{"compound": "Co₇V₄Ge₆", "space_group": "Im3̄m", "method": "MACE-MPA-0 (machine-learned potential)", "compression modulus [GPa]": 170}
{"compound": "MoBaP₂O₈", "space_group": "P3̄m1", "method": "DFT-PBEsol", "compression modulus [GPa]": 75}
{"compound": "Ta₂O₅", "space_group": "Pmm2", "system": "[100] axis strained by -1.5%, remaining dimensions unchanged", "method": "DFT-PBE", "conduction-band effective mass [m_0]": 0.57}
{"compound": "Bi₂Pt₈Te", "space_group": "P4/mmm", "method": "DFT (LDA)", "density of states within about 0.4 eV of the Fermi energy [states/eV per atom]": 0.432}
{"compound": "ScAlO3", "space_group": "Cm", "method": "rigid-ion Morse (force field)", "V/N [Å^3/atom]": 11, "expt.": "ScAlO3 (Pnma): volume 9.30 Å³/atom (diffraction)"}
{"compound": "FeMoCa₂Si₂", "space_group": "P4̄m2", "system": "under 3 GPa pressure", "method": "DFT-PBEsol", "V/N [Å^3/atom]": 19}
{"compound": "WCoP", "space_group": "Pnma", "system": "+1.5% (001) biaxial strain", "method": "DFT-PBE", "longest W bond length in the first coordination shell [angstrom]": 3.136, "(001) out-of-plane strain [%]": -1.169}
{"compound": "RuWTa₂", "space_group": "P4/mmm", "system": "[110] axis strained by +3%, remaining dimensions unchanged", "method": "PET-OMat-S (machine-learned potential)", "remark": "without LO-TO splitting", "highest-frequency Γ mode without LO–TO splitting [1/cm]": 201}
{"compound": "ordered HgS₀.₅Se₀.₅", "space_group": "R3m", "method": "DFT-PBEsol", "lowest zone-centre optic mode frequency (negative when imaginary) [1/cm]": 22.30}
{"compound": "WSeTe", "system": "sheet, +0.8% in-plane biaxial strain", "method": "DFT-PBE", "strain energy Es [meV/atom]": 1.547, "average in-plane stress (tensile positive) [N/m]": 0.940}
{"compound": "Sn₂CuAg₅", "space_group": "Pmm2", "method": "vdW-DF-cx", "V/N [Å^3/atom]": 18}
{"compound": "TiHfPb₂O₆", "space_group": "P4/mmm", "system": "under 6 GPa pressure", "method": "DFT-HSE06", "computed smallest valence-to-conduction band gap at the same k-point [eV]": 2.810}
{"compound": "AlGa₅N₄P₂", "space_group": "P3m1", "system": "-1.5% (0001) biaxial strain", "method": "DFT-PBE", "lattice parameter a [angstrom]": 3.362, "c-axis lattice parameter [angstrom]": 17.19, "density [g/cm^3]": 4.872, "⟨dNN⟩ [angstrom]": 2.031, "distance from gallium to the closest atom in its first coordination shell [angstrom]": 1.970, "longest Ga bond length in the first coordination shell [angstrom]": 2.229}
{"compound": "willemite-II Si₃N₄", "system": "+2% axial strain in the [111] direction", "method": "PET-OMAD-S (machine-learned potential)", "V/N [Å^3/atom]": 10, "expt.": "unstrained Si3N4 (P63/m): volume 10.39 Å³/atom (200 K, diffraction)"}
{"compound": "ZnCdMg₂O₄", "space_group": "C2", "method": "PBE+D3(BJ)", "remark": "doubtful: it includes the strain energy of another functional's geometry", "heat of formation [eV per atom]": -1.9}
{"compound": "BiNaS₂", "space_group": "I4₁/amd", "method": "DFT (LDA)", "lattice parameter a [angstrom]": 5.576, "c-axis lattice parameter [angstrom]": 11.44, "density [g/cm^3]": 5.530, "⟨dNN⟩ [angstrom]": 2.783, "distance from sulfur to the closest atom in its first coordination shell [angstrom]": 2.781, "longest S bond length in the first coordination shell [angstrom]": 2.938}
{"compound": "B2 MgLa", "space_group": "Pm3̄m", "method": "PET-OMAD-S (machine-learned potential)", "V/N [Å^3/atom]": 30, "expt.": "volume 31.29 Å³/atom (diffraction)"}
{"compound": "ordered Si₀.₅Ge₀.₅", "space_group": "Imm2", "system": "biaxially strained by -2.25% in the (100) plane, cell otherwise fixed", "method": "DFT-PBEsol", "strain energy Es [meV/atom]": 14.72, "mean in-plane normal stress in the tension-positive convention [GPa]": -5.055}
{"compound": "MoNbCSi", "space_group": "R3m", "system": "-2.4% (112̄0) biaxial strain", "method": "DFT-r2SCAN", "V/N [Å^3/atom]": 13}
{"compound": "Cu₂NiRu", "space_group": "Cm", "system": "-1% (100) biaxial strain", "method": "DFT-PBE", "magnetic moment per atom [Bohr magnetons per atom]": 0.1}
{"compound": "Hf3S4Se2", "system": "sheet, +1.5% biaxial strain in its plane", "method": "DFT-PBEsol", "computed band-gap energy [eV]": 1.1}
{"compound": "TaSi₇C₈", "space_group": "R3m", "method": "MACE-MPA-0 (machine-learned potential)", "remark": "without LO-TO splitting", "highest-frequency Γ mode without LO–TO splitting [1/cm]": 861}
{"compound": "YSc2N3", "space_group": "Cmcm", "method": "PET-OMat-S (machine-learned potential)", "V/N [Å^3/atom]": 15}
{"compound": "Ge5SiN8", "space_group": "R-3m", "method": "PET-OMAD-S+D3(BJ) (machine-learned potential)", "G_VRH [GPa]": 192.6, "Young's modulus (Voigt–Reuss–Hill average) [GPa]": 461.9, "second-order elastic constant C11 [GPa]": 554.8, "second-order elastic constant C12 [GPa]": 152.3, "second-order elastic constant C13 [GPa]": 68.73, "second-order elastic constant C33 [GPa]": 616.0}